Simulation summary

| Formula | Space group | Case | measured | Method | Result |
|---|---|---|---|---|---|
| monoclinic CoIr$_{2}$ | C2/m | (100) face, 9.3 Å thin film | - | optPBE-vdW | magnetization M 0.67 μ_B/atom |
| Ag2HgGeSSe3 | Cm | (010) surface, 16.6 Å film | - | HSE06 | calculated min. direct gap 1.389 eV |
| rock-salt sodium chloride | Fm$\bar{3}$m | (001) face, 5.6 Å thin film | NaCl (Fm-3m): electron affinity = 0.8 eV (published photoelectric threshold minus luminescence-excitation gap) | PBEsol | EA 1.72 eV |
| monoclinic Ga$_{3}$In$_{3}$STe$_{5}$ | Cm | ultrathin sheet, 2L | - | HISS | calculated band-gap energy 1.90 eV |